Simulation summary

Crystal  Space group  Case  experiment  Theory  Remark  Result
β-Si₃N₄  -  gallium substitutional on silicon, 1 of 12 replaced  -  PW91  doubtful: it includes the strain energy of another functional's geometry  substitutional energy 3.36 eV
In3AsSb2  P-3m1  Se substituting for As, 1 in 4  -  PBEsol  -  a-axis length 4.110 Å; cell parameter along the c axis 10.66 Å; average distance from the dopant site to its 6 nearest neighbors 2.906 Å; change in average atomic volume 0.600 %
CdTeMoO6  P-421m  -  volume 14.07 Å³/atom (293 K, diffraction)  r²SCAN+rVV10  -  volume 13.8 Å3/atom
tetragonal ordered Hf₀.₅Zr₀.₅O₂  I-4m2, #119  (100) surface, film 6.0 angstroms in thickness  -  HSE06@PBE  -  computed energy gap 5.62 eV
Ru  -  (10-10) surface, film 11.7 angstroms in thickness  work function 4.6 eV (single crystal, (10-10) face, recommended from several methods)  PBEsol  -  workfunction 4.93 eV
Zn4Te3Se  P-43m  -  -  MACE-MPA-0 (machine-learned potential)  -  volume 28.3 Å3/atom
rhombohedral MgSiO₃  R3c, #161  (11-20) surface, film 4.8 angstroms in thickness  -  r²SCAN+rVV10  -  E_vac − E_VBM 6.57 eV
HgZnTe2  P-4m2  -  -  Stillinger-Weber (force field)  -  single-crystal elastic constant C44 18.10 GPa; ν_VRH 0.342; speed of sound (longitudinal, polycrystalline) 3.147 km/s; isotropic aggregate V_S 1.542 km/s; Debye temperature from elastic wave velocities 164.3 K